formula	symmetry	case	lab value	method	remark	result
CaFeO2Cl	C2/m, no. 12	-	-	MS-B86bl	-	largest spin moment on one atom 4.079 μB
Ta3VN4 (11-20) surface	P-6m2, no. 187	7.2 Å thin film	-	r2SCAN meta-GGA	doubtful	largest spin moment on one atom 1.218 μB
RbCrSe2	R-3m, no. 166	-	-	r2SCAN meta-GGA	-	largest spin moment on one atom 3.143 μB
VSn4Se10	C2/m	sheet, 2 layers	-	HSE03	doubtful: the cells may differ in a second way, such as a distortion that only some of them made, so their differences needn't come from the stated change	largest spin moment on one atom 1.423 μB
InSnCrF6	P3, no. 143	ultrathin sheet, 2-layer slab	-	LDA+U	-	largest spin moment on one atom 2.826 μB
MnNi3	I4/mmm, no. 139	Mn_Ni^{0} (site 2 of 2), cell size N_atoms = 32	-	MS1	not the ground state	largest spin moment on one atom 3.554 μB
CsVSSe2	P-1, no. 2	-	-	HSE06 hybrid DFT	doubtful: the cell's symmetry or starting geometry may have kept it from a lower structure	largest spin moment on one atom 1.153 μB
Fe2Pd5 (0 0 1) surface	C2/c, no. 15	3.5 Å thin film	-	DFT (PBEsol)	doubtful: the result may have an error that comes from the set-up or the analysis	largest spin moment on one atom 3.257 μB
CdCr2S4	I41/amd	-	CdCr2S4 (normal cubic spinel, Fd-3m): ordered moment = 3 μB (single crystal, for Cr, 2 K, SQUID magnetometry)	r2SCAN meta-GGA	-	largest spin moment on one atom 3.073 μB
Cs2MoOCl5	I4mm	(100) surface, 3.6 Å film	-	r2SCAN meta-GGA	-	largest spin moment on one atom 0.480 μB
Np2Se5	P42/nmc	-	-	DFT (PBEsol)	doubtful: the k-mesh, or the interpolation on it, may be too coarse	largest spin moment on one atom 3.197 μB
Li4IrO4 (1 0 1) surface	I4/m, no. 87	9.8 Å thin film	-	r2SCAN meta-GGA	not the ground state; doubtful: two programs disagree under PBEsol	largest spin moment on one atom 1.469 μB
MnSbSe2Br	Pnma	(010) surface, 7.9 Å film	-	HSE06 hybrid DFT	not the ground state	largest spin moment on one atom 4.579 μB
NpNi2Si2	I4/mmm, no. 139	V_Si^{0}, cell size N_atoms = 40	-	DFT (PBEsol)	-	largest spin moment on one atom 3.229 μB
Na4NiPdCr2F14	C2/m, no. 12	-	-	HSE06 hybrid DFT	-	largest spin moment on one atom 2.377 μB
R-phase BiFeO3	-	-	ordered moment = 3.75 μB (R3c, for Fe)	rMS-RPBEl	-	largest spin moment on one atom 3.895 μB
Fe2GeO5	Cmcm, no. 63	-	-	HSE06 hybrid DFT	-	largest spin moment on one atom 4.111 μB
MoGaO3	C2/c, no. 15	-	-	DFT-LDA	not the ground state	largest spin moment on one atom 1.503 μB
Hf2CrN3 (0 0 1) surface	Immm, no. 71	4.6 Å thin film	-	HSEsol	-	largest spin moment on one atom 2.627 μB
MgMn2F6	R-3	(0001) surface, 10.1 Å film	-	DFT (PBEsol)	-	largest spin moment on one atom 4.365 μB
Sn6SiO8	F-43m	Fe substituting for Si, 1 in 4	-	r2SCAN+rVV10	-	largest spin moment on one atom 3.801 μB
CePdSb	P63/mmc	(11-20) surface, 4.6 Å film	-	r2SCAN+SOC	-	largest spin moment on one atom 0.963 μB; largest orbital moment on one atom, in size 0.200 μB
LiLa2FeO6	R-3, no. 148	-	-	TASK	not the ground state	largest spin moment on one atom 2.794 μB
CaV3O8 (1 1 0) surface	C2/m, no. 12	4.7 Å thin film	-	vdW-DF2	-	largest spin moment on one atom 0.872 μB